Simulation summary

When substitutional W on the Sn site (site 2 of 2) in Sn₂GeSiO₈ (Imm2, #44) (substitution level 1/8) is calculated with r2SCAN+rVV10, the calculated widest band gap in the vicinity of the Fermi level is 1.341 eV and the calculated occupied-unoccupied gap is 0.000 eV.
When YbGd2In3 (P-3m1) is calculated with DFT-LDA (remark: doubtful: it includes the strain energy of another functional's geometry), the mixing enthalpy with respect to Pm3̄m YbIn and Pm3̄m GdIn is 2.615 meV/atom.
When substitutional Br on the S site (site 3 of 4) in ZrHfS₂Se₂ (P3m1, #156) (substitution level 1/12) is calculated with DFT-LDA (remark: doubtful: the moment doesn't fit the electron count, so bands are partly filled on this k-mesh), the net spin magnetization integrated over the cell is 0.595 Bohr magnetons and the highest spin moment of any atom is 0.095 Bohr magnetons.
When CrSeI (Pmmn, #59) is calculated with HSEsol, the magnetization M is 1.00 μB per atom.
When Ag₄Cl₃Br (I4̄2m, #121) is calculated with r2SCAN meta-GGA, the calculated widest band gap in the vicinity of the Fermi level is 1.617 eV and the calculated occupied-unoccupied gap is 1.617 eV.
When V substituting for Se (site 2 of 2) in gamma-GaSe (R3m) (1 in 14) is calculated with DFT-LDA (remark: doubtful: it includes the strain energy of another functional's geometry), the ΔE_sub is 4.64 eV.
We ran r2SCAN meta-GGA on the (101) surface of ZnCoSrP (P4/nmm, #129) (10.6 Å thick film) and found that its N(E) within ~0.2 eV of E_F is 0.472 states/eV per atom and its highest spin moment of any atom is 0.000 Bohr magnetons.
We ran HISS on the (010) surface of V2FePt3 (Cmmm) (5.7 Å film) (remark: not the ground state) and found that its calculated E_g is 0.00 eV.
When substitutional Cl on the S site in AlGaCu₂S₄ (I4̄2m, #121) (substitution level 1/16) is calculated with DD-RSH-CAM, the calculated occupied-unoccupied gap is 0.000 eV.
When the (110) surface of Al₅CuPtCo (P4mm, #99) (10.0 Å thick film) is calculated with DFT (PBEsol), the N(E) within ~0.2 eV of E_F is 0.431 states/eV per atom, the highest spin moment of any atom is 0.000 Bohr magnetons and the spin polarisation in the vicinity of the Fermi level is -4.28 %.
When the (101) surface of ZnCu₂CaBa₂O₆ (P4/mmm, #123) (3.7 Å thick film) is calculated with r2SCAN meta-GGA, the average nearest-neighbor distance is 2.003 Å, the z_max − z_min of the slab's atomic positions is 2.658 Å and the smallest interatomic separation is 1.737 Å.
We ran HSE06 hybrid DFT on TiNb3C2P2 (P3m1) and found that its N(E) within ~0.4 eV of E_F is 0.225 states/eV per atom.
We ran HSE06+D3(BJ) on Bi3SbS2Te4 (P1) and found that its calculated widest band gap in the vicinity of the Fermi level is 0.697 eV and its calculated occupied-unoccupied gap is 0.697 eV.
We ran r2SCAN meta-GGA on the (11-20) surface of Mo2GaB (P63/mmc) (6.2 Å film) and found that its γ_surf is 2.93 J/m^2.
We ran HISS on molybdenum(IV) telluride (MoTe₂) (P6₃mc, #186) and found that its calculated E_g (direct) is 1.469 eV. As measured, MoTe2 (P63/mmc) has a smallest direct gap of 1.03 eV (room-temperature photoluminescence).
We ran mBEEF on the (110) surface of Pd₂LaGeSb (P4/nmm, #129) (8.9 Å thick film) and found that its N(E) within ~0.2 eV of E_F is 0.559 states/eV per atom.
We ran r2SCAN meta-GGA on Zr3Ru4Ga (R-3m) and found that its lattice parameter a is 4.522 Å and its unit-cell edge length c is 22.13 Å.
We ran rev-vdW-DF2 on copper gallium ditelluride (CuGaTe₂) (P3m1, #156) and found that its calculated E_g is 0.00 eV. When CuGaTe2 (I-42d) is measured, the band gap is 1.24 eV (300 K, p-type).
When a neutral La monovacancy in BiLaBa (I4/mmm, #139) (30-atom host supercell, chemical potentials taken from the elemental phases) is calculated with r2SCAN meta-GGA, the formation energy is 0.70 eV.
When a neutral P vacancy (next to 1 Al, 1 Ga and 2 In) in InGa2Al2P5 (Cm) (30-atom cell, from the pure elements) is calculated with HSE06 hybrid DFT (remark: doubtful: it includes the strain energy of another functional's geometry), the formation energy is 3.15 eV.
When Ni₂PtCo₂ (C2/m, #12) is calculated with r2SCAN meta-GGA (remark: doubtful: it includes the strain energy of another functional's geometry), the formation energy per atom is -0.06 eV atom⁻¹.
We ran DFT (PBEsol) on La substituting for Sr in BaSrSnO4 (Cmcm) (1 in 6) and found that its calculated widest band gap in the vicinity of the Fermi level is 2.510 eV and its calculated occupied-unoccupied gap is 0.000 eV.
We ran vdW-DF2 on substitutional Sr on the Ba site in GaZnBa (P6₃/mmc, #194) (substitution level 1/8) and found that its N(E) within ~0.4 eV of E_F is 0.841 states/eV per atom.
We ran DFT (PBEsol) on a neutral Se monovacancy in spinel mercury chromium selenide (cell size N_atoms = 28) and found that its N(E) within ~0.4 eV of E_F is 0.215 states/eV per atom, its spin polarisation in the vicinity of the Fermi level is 83.78 %, its net spin magnetization integrated over the cell is 23.96 Bohr magnetons and its highest spin moment of any atom is 2.980 Bohr magnetons.